Calculated properties

Calculations on cubic BaInO3 (space group Pm-3m) with r2SCAN meta-GGA yield an average volume per atom of 15.1 A^3/atom.
With r2SCAN meta-GGA, we obtain for Zn4MnS5 (space group P3m1) a formation energy of -1.00 eV atom⁻¹.
Calculations on monoclinic SrCaYRuO6 (space group P21) with r2SCAN meta-GGA yield a net magnetization of 0.00 Bohr magnetons per atom.
With the RPA on formation and cohesion (on r²SCAN's orbitals), we obtain for tetragonal MgZrN2 (space group I41/amd) a cohesive energy in the random-phase approximation of 5.74 eV atom⁻¹.
Calculations on MgCdO2 (space group Pna21) with r2SCAN meta-GGA yield a formation energy of -2.02 eV atom⁻¹.
Calculations on orthorhombic MgSiN2 (space group Pna21) (ion: Mg, by: vacancy, directions: 1) with a search for hops corrected in HSE06 (with a learned potential, which alone relaxed some or all structures) yield an activation energy for magnesium migration by the vacancy mechanism along the most favourable path, calculated with HSE06 of 0.58 eV.
With r²SCAN+rVV10, we obtain for Na6Zn(SO4)4·2H2O (space group P-1) a ρ_calc of 2.86 g/cc, a signed distance to the hull of all other phases (positive above) of -3 meV atom⁻¹ and a cohesive energy (E_coh) of 4.25 eV atom⁻¹.
With HSE06 hybrid DFT, we obtain for rhombohedral Ag3BiTe3 (space group R-3) a calculated band gap of 1.28 eV.
Calculations on the (10-12) surface plane of hexagonal Hf5Ge3 (space group P63/mcm) with DFT (PBEsol) yield an electron work function of 4.01 eV.
With r²SCAN+rVV10, we obtain for orthorhombic AgZnInTe3 (space group C2221) a compression modulus of 47 GPa.
Calculations on rosiaite-type lead metaantimonate with HSE06 hybrid DFT yield a calculated band gap of 3.34 eV. As measured, PbSb2O6 (P-31m) has a band gap of 3.54 eV (powder, UV-vis diffuse reflectance).
With r2SCAN meta-GGA, we obtain for the (001) surface plane of tetragonal MnGa2 (space group P4/mmm) a γ_surf of 1.14 J/m².